compound	space group	system	theory	remark	result	measured
GeSi2	P-3m1	+2.4% biaxial strain in the (0001) plane	GFN1-xTB (tight binding)	-	E_strained − E_unstrained 13.05 meV/atom; average of the two in-plane principal stresses (tension taken as positive) 3.653 GPa	-
WV2HfO10	P4	at a pressure of 10 GPa	mBJ	-	optical transition energy (median) 6.350 eV	-
GaAl5P6	P31m	+1% uniaxial strain along [11-20]	DFT (LDA)	-	computed energy band gap 1.55 eV	-
VCsBr6	F-43m	-	DFT-HSE06	-	computed energy band gap 1.48 eV	-
CuYSe2	C2/m	-	DFT-HSE06	-	computed energy band gap 2.09 eV	-
Ta5Fe	Cmmm	spins alternating (110) planes	DFT-r2SCAN	-	density of states within about 0.4 eV of the Fermi energy 0.987 states/eV per atom; largest on-site spin moment 1.748 μB; energy relative to the ferromagnetically initialized state -18.09 meV per Fe atom	-
V3C	Cmcm	-	PET-OMAD-S (machine-learned potential)	-	enthalpy of formation -0.41 eV per atom	-
W2CrTaC3	R3m	-	BLYP	-	computed energy band gap 0.00 eV	-
Pt2Co	I4/mmm	-	DFT-r2SCAN	-	total magnetic moment per atom 0.91 μB per atom	-
W3TaSe8	Pmm2	-0.8% (010) biaxial strain	rev-vdW-DF2	-	E_strained − E_unstrained 1.851 meV/atom; average of the two in-plane principal stresses (tension taken as positive) -1.764 GPa	-
Cu3Co	Cmcm	↑↓↑↓ spin order	HISS	-	total magnetic moment per atom 0.00 μB per atom	-
Mg2PbZnTe4	Pm	-	DFT-PBEsol	-	computed energy band gap 0.67 eV	-
Y3RhPd2Ga3	P-62m	-	DFT-HSE06	-	density of states within about 0.2 eV of the Fermi energy 0.566 states/eV per atom	-
InGeSb	Cm	-	DFT-HSE06	-	computed energy band gap 0.00 eV	-
In3CuNd	I4mm	-	DFT-r2SCAN	-	density of states within about 0.2 eV of the Fermi energy 1.071 states/eV per atom; spin polarization P close to the Fermi level 68.71 %; largest on-site spin moment 2.946 μB	-
Cd4GeSiO8	P2/m	-	evGW@r²SCAN	-	computed energy band gap 2.57 eV	-
IrCuO4	Cmmm	-	vdW-DF	-	density of states within about 0.2 eV of the Fermi energy 0.761 states/eV per atom; spin polarization P close to the Fermi level 12.58 %; largest on-site spin moment 0.050 μB	-
β-TaNO	P2_1/c	at a pressure of 10 GPa	DFT-HSE06	-	lattice parameter a 4.903 Å; length of lattice vector b 4.988 Å; unit cell dimension c 5.111 Å; volumetric mass density 11.37 g cm⁻³; nearest-neighbor distance averaged over all atoms 2.005 Å; smallest first-neighbour distance of tantalum 1.992 Å	TaNO (P21/c): a = 4.968, b = 5.037, c = 5.185 Å (powder, on the paper's own axes)
MoIrCo5Al	Amm2	-1% biaxial strain in the (100) plane	DFT-r2SCAN	-	E_strained − E_unstrained 4.123 meV/atom; average of the two in-plane principal stresses (tension taken as positive) -5.451 GPa	-
Cd2Zn4Mo	I4/mmm	-	r²SCAN+rVV10	doubtful: the average over energy may be far from the value at the Fermi level itself, and can even change the other way	density of states within about 0.2 eV of the Fermi energy 0.612 states/eV per atom	-
Pd3Pt3Y2	Pmmm	+1% (001) biaxial strain	DFT-PBEsol	-	volume per atom 16.8 Å³/atom	-
In2MgSe2Te2	C2	-2.4% (001) biaxial strain	evGW0@r²SCAN	-	computed min. direct gap 2.219 eV	-
Sr2InAg4Ga3	P-4m2	-	DFT-PBEsol	-	refractive index at 589 nm 1.151; refractive index at 193 nm 0.872; k at 193 nm 1.739	-
RuIr5Ta2Ge4	I4/mmm	+2.4% (001) biaxial strain	DFT-PBEsol	doubtful	E_strained − E_unstrained 21.20 meV/atom	-